Calculated properties

Calculations on Mo₂W (space group Fmmm) (biaxial ε∥ = -0.75%, (001) plane) with RPBE yield a calculated E_gap of 0.0 eV. With GGA-PBEsol, we obtain for NiAs-type platinum monobismuthide (space group P6₃/mmc) a lowest q = 0 optical phonon frequency ν_opt (minus sign if imaginary) of 69.59 cm⁻¹. Calculations on CaMg₂AsBi (space group P3m1) with PBEsol+D3(BJ) yield a calculated minimum direct energy gap of 0.466 eV. With PET-MAD-S 1.6 (machine-learned potential), we obtain for PbSiGe₂ (space group P3m1) (biaxial ε∥ = -0.75%, (0001) plane) a volume of 26 Å³ per atom. With GGA-PBEsol, we obtain for Sn₂Mn₃V₃ (space group Pm) (pressure: 2.5 GPa) a d_max from V to its first coordination shell of 3.093 Å and a volumetric change of -1.749 %. With HSE06@PBE, we obtain for HfGeSi₂O₈ (space group I4̄m2) (biaxial ε∥ = +1%, (110) plane) a calculated minimum direct energy gap of 3.123 eV. Calculations on Ni₂Co₃Si₁₀ (space group Immm) (biaxial ε∥ = -2%, (100) plane) with GFN1-xTB (tight binding) yield a volume of 14 Å³ per atom. Calculations on Zr₂Hf₄CP₅ (space group Cm) with GGA-PBEsol yield a D(E) averaged from about 0.4 eV below to about 0.4 eV above EF of 0.373 states/eV per atom. Calculations on B₃P₂Sb (space group Imm2) with GGA-PBE yield a volume of 14 Å³ per atom. Calculations on WNbS₄ (space group P3̄m1) (biaxial ε∥ = -2.25%, (0001) plane) with PBE+D3(BJ) yield a strain perpendicular to the (0001) plane of 0.671 %. With GGA-PBE, we obtain for OsPAs (space group Pmn2₁) a unit-cell parameter a of 2.997 Å, a b lattice parameter of 5.313 Å, a c-axis length of 6.093 Å, a density of 10.14 g/cm^3, a mean nearest-neighbour (NN) spacing of 2.363 Å and a minimum first-shell distance around Os of 2.347 Å. Experiment gives Te (P3121) a = 4.45 Å (hex) and a density of 6.24 g/cm³ (hexagonal (trigonal symmetry), 298 K). Calculations on trigonal Te (space group P3121) with GGA-PBE yield a unit-cell parameter a of 4.510 Å, a c-axis length of 5.960 Å, a density of 6.054 g/cm^3 and a mean nearest-neighbour (NN) spacing of 2.893 Å. Calculations on anti-Ruddlesden-Popper Sr₄P₂O (space group I4/mmm) (biaxial ε∥ = +1.5%, (001) plane) with PBE+D3 yield a calculated minimum direct energy gap of 1.334 eV. Calculations on PdNi3Ge4 (space group Pm) with LDA (remark: doubtful: it includes the strain energy of another functional's geometry) yield an E_form of -0.4 eV/atom. With rev-vdW-DF2, we obtain for MoHfS₃Te (space group P3m1) (biaxial ε∥ = +2%, (0001) plane) a strain perpendicular to the (0001) plane of -0.941 %. Calculations on L10 GaMn (spin-paired calculation) with TPSS yield a volume of 12 Å³ per atom. Calculations on In8TeSSe6 (space group R3m) (-3% biaxial strain in the (0001) plane) with PBEsol+D3(BJ) yield an electron effective mass of 0.10 mₑ. Calculations on ReFe2Si7 (space group Cmcm) with GGA-PBE yield a volume of 13 Å³ per atom. With GGA-PBEsol, we obtain for ZnMgPI (space group P3m1) (biaxial ε∥ = -0.8%, (0001) plane) a strain perpendicular to the (0001) plane of 0.443 %. Calculations on Ge₂SiN₄ (space group P2₁/m) (uniaxial strain ε = -1% along [100]) with GGA-PBEsol yield a d_max from Si to its first coordination shell of 1.767 Å and a mean lateral strain ε_lat of 0.301 %. Experiment gives Cd (P63/mmc) a volume of 21.59 Å³/atom (diffraction). Calculations on fcc cadmium with r²SCAN yield a volume of 22 Å³ per atom. Calculations on CoTi (space group Pm3̄m) with GGA-PBE (remark: not the ground state; doubtful) yield a spin polarization P close to the Fermi level of 45.99 %. Calculations on CoNi7Si4 (space group P-3m1) with PET-OMat-S (machine-learned potential) yield a volume of 11 Å³ per atom. When Sb (Pm-3m) is measured, the volume is 31.55 Å³/atom (diffraction). Calculations on simple cubic antimony with r²SCAN yield a volume of 29 Å³ per atom.